Simulation summary

rutile NiF2 (space group P42/mnm), +0.8% biaxial strain in the (001) plane
functional: PBEsol
volume per atom: 11.0 Å³ per atom
observed: unstrained NiF2 (P42/mnm): volume = 11.12 Å³/atom (diffraction)

Ca₃Ag₃PBi₂ (space group P6̄)
functional: PET-OMat-S (machine-learned potential)
volume per atom: 24.7 Å³ per atom

Li2PdIn (space group F-43m)
functional: PBEsol
volume per atom: 15.7 Å³ per atom

Se (space group P3121), -3% biaxial strain in the (0001) plane
functional: PBEsol+D3(BJ)
volume per atom: 21.3 Å³ per atom
observed: unstrained Se (P3121): volume = 27.26 Å³/atom (diffraction)

BaZrNi10 (space group P6/mmm), -2% biaxial strain in the (0001) plane
functional: CHGNet 0.3.0 (machine-learned potential)
volume per atom: 13.6 Å³ per atom

ordered PbTi₀.₅Hf₀.₅O₃ (space group Amm2), 1.5 GPa
functional: PBEsol
volume per atom: 13.1 Å³ per atom

ordered Al₀.₅In₀.₅ (space group P4/mmm)
functional: PBE
volume per atom: 22.1 Å³ per atom

ZrSn₃C₄ (space group P4̄3m), uniaxial strain ε = +1% along [001]
functional: SevenNet-0 (machine-learned potential)
volume per atom: 16.5 Å³ per atom

PbSrHfNbO₆ (space group F4̄3m)
functional: MACE-MPA-0 (machine-learned potential)
volume per atom: 14.1 Å³ per atom

silicon carbide (space group Pmma)
functional: LDA
volume per atom: 10.4 Å³ per atom
observed: SiC (27-layer polytype, R3m): volume = 10.34 Å³/atom (diffraction)

silver indium sulfide (space group Aem2)
functional: r²SCAN
volume per atom: 24.8 Å³ per atom
observed: AgInS2 (R-3m): volume = 19.76 Å³/atom (diffraction)

CoFe (space group C2/m), uniaxial strain ε = +1.5% along [010]
functional: PBE
volume per atom: 11.5 Å³ per atom
observed: unstrained CoFe (Pm-3m): volume = 11.66 Å³/atom (diffraction)

HfSSe (space group P3m1)
functional: LDA
volume per atom: 21.6 Å³ per atom

InB₇P₈ (space group Pmm2)
functional: GFN1-xTB (tight binding)
volume per atom: 17.0 Å³ per atom

YTiO₃ (space group R3̄c)
functional: PBEsol
volume per atom: 11.3 Å³ per atom
observed: YTiO3 (Pnma): volume = 11.55 Å³/atom (293 K, diffraction)

Pb₂HgSn₂Te₅ (space group P4mm), 1 GPa
functional: PBEsol
volume per atom: 29.6 Å³ per atom